Crystal; Symmetry; System; Method; Result; experiment
Pt8Ti; I4/mmm; ε_[110] = -2%, uniaxial; r2SCAN meta-GGA; "length of lattice vector a 8.305 Å; cell parameter along the c axis 3.951 Å; calculated density 19.61 g/cm3; average nearest-neighbor distance 2.714 Å; minimum first-shell distance around Pt 2.695 Å; first-shell Pt bond distance (max.) 2.872 Å"; unstrained Pt8Ti (I4/mmm): a = 8.312, c = 3.897 Å (diffraction)
Ta5CN4; R-3m; under 1.5 GPa; r2SCAN meta-GGA; "length of lattice vector a 3.124 Å; cell parameter along the c axis 38.05 Å; calculated density 15.07 g/cm3; average nearest-neighbor distance 2.184 Å; minimum first-shell distance around Ta 2.162 Å; first-shell Ta bond distance (max.) 2.280 Å"; -
ordered ZrPtTe1.5Se2.5; Pm; ε_[010] = +1.6%, uniaxial; r2SCAN+rVV10; "length of lattice vector a 6.640 Å; unit cell dimension b 3.914 Å; cell parameter along the c axis 11.90 Å; calculated density 7.246 g/cm3; average nearest-neighbor distance 2.658 Å; minimum first-shell distance around Pt 2.569 Å"; -
W3Si2; P4/mbm; -2% biaxial strain in the (001) plane; r2SCAN meta-GGA; "length of lattice vector a 6.432 Å; cell parameter along the c axis 3.401 Å; calculated density 14.35 g/cm3; average nearest-neighbor distance 2.476 Å; minimum first-shell distance around W 2.512 Å; first-shell W bond distance (max.) 2.556 Å"; -
C2H4O2SSe; Pc; -; HSE06+D3; "length of lattice vector a 5.693 Å; unit cell dimension b 5.405 Å; cell parameter along the c axis 8.842 Å; calculated density 2.380 g/cm3; average nearest-neighbor distance 1.278 Å; β (conventional cell) 118.7 °"; a = 5.62, b = 5.429 Å (single crystal, 173 K, single-crystal X-ray diffraction, on the paper's own axes)
C12H9NOS2; P21/c; at 2 GPa; r2SCAN+D3(BJ); "length of lattice vector a 6.692 Å; unit cell dimension b 6.704 Å; cell parameter along the c axis 21.31 Å; calculated density 1.719 g/cm3; average nearest-neighbor distance 1.202 Å; minimum first-shell distance around H 1.072 Å"; -
Si3Ge5; P-43m; -; r2SCAN meta-GGA; "length of lattice vector a 5.576 Å; calculated density 4.285 g/cm3; average nearest-neighbor distance 2.410 Å"; -
YGa; Cmcm; +2% uniaxial strain along [100]; r2SCAN meta-GGA; "length of lattice vector a 4.425 Å; unit cell dimension b 10.81 Å; cell parameter along the c axis 4.035 Å; calculated density 5.460 g/cm3; average nearest-neighbor distance 2.833 Å; minimum first-shell distance around Ga 2.597 Å"; YGa (Cmcm): a = 4.302, b = 10.86, c = 4.073 Å (on the paper's own axes)